* Co₅Ni₃Pt₇ (space group Cmmm, orthorhombic): r2SCAN volume 13.2 Å³ per atom
* Sc₄TaN₄ (space group P3m1, trigonal): r2SCAN volume 12.3 Å³ per atom
* LiMgSbO4 (space group P4122): r2SCAN volume 11.2 Å³ per atom
* PbSc₂O₄ (space group Pnma, orthorhombic): r2SCAN volume 12.8 Å³ per atom
* Hf5ZrN4 (space group Pmmm): r2SCAN volume 14.1 Å³ per atom
* Ac2CoSi (space group R3m): r²SCAN+rVV10 volume 29.9 Å³ per atom
* Ti₃Te₇ (space group Pmmn, orthorhombic): r²SCAN+D4 volume 28.6 Å³ per atom
* Ca₇Mn₁₆BeAs₁₆ (space group Pm, monoclinic): r2SCAN volume 21.1 Å³ per atom
* RbTi3N4 (space group R-3m): PBEsol volume 11.3 Å³ per atom
* Ni8In7SnO24 (space group R3): r2SCAN volume 10.6 Å³ per atom
* palladium monotelluride (space group R3̄m, rhombohedral): rev-vdW-DF2 volume 23.8 Å³ per atom [expt.: PdTe (P63/mmc): volume 21.17 Å³/atom (diffraction)]
* La4ZnO4TeSe2 (space group I-4m2): r2SCAN volume 21.5 Å³ per atom
* Ba₂SnB₆O₁₂ (space group R3̄, rhombohedral): r2SCAN volume 13.2 Å³ per atom
* Li32Hf16AsN31 (space group P3m1): r2SCAN volume 10.2 Å³ per atom
* PdInSe₂ (space group R3̄m, rhombohedral): r2SCAN volume 20.9 Å³ per atom
* Mo3IrPtB3 (space group R3m): r2SCAN volume 12.6 Å³ per atom